First-principles data

## Ni3Co4O9 (Imm2)
r2SCAN+U results
mean atomic volume: 9.6 Å3/atom

## rhombohedral Au5Sn (R32, No. 155)
r2SCAN results
computed bandgap energy: 0.00 eV
lab value: band gap = 0 eV (a metal, no gap)

## rock-salt neptunium bismuthide
PBE results
maximum local magnetic moment: 3.79 μB
μ_0M_s: 0.70 T
absolute DOS spin polarization at EF: 98 %
energy gain of the FM state over the most stable alternative spin configuration: 23.2 meV per magnetic atom
lab value: ordered moment = 2.42 μB (for Np)

## hexagonal ReIrB2 (P-6m2, No. 187)
r2SCAN results
shear modulus of elasticity: 172.8 GPa
tensile modulus: 445 GPa

## tetragonal Ag2GaAlTe4 (I-4, No. 82)
r2SCAN+rVV10 results
total magnetic moment per atom: 0.00 Bohr magnetons per atom

## NiAlO2 (R-3m)
r2SCAN results
maximum local magnetic moment: 1.03 μB
μ_0M_s: 0.00 T
absolute DOS spin polarization at EF: 0.0 %
energy gain of the FM state over the most stable alternative spin configuration: -2 meV per magnetic atom

## tetragonal KPmF4 (P4/mmm, No. 123)
r2SCAN results
formation enthalpy: -4.00 eV atom⁻¹

## monoclinic Ba2AgTa3O10 (C2/m, No. 12)
r2SCAN+rVV10 results
total magnetic moment per atom: 0.00 Bohr magnetons per atom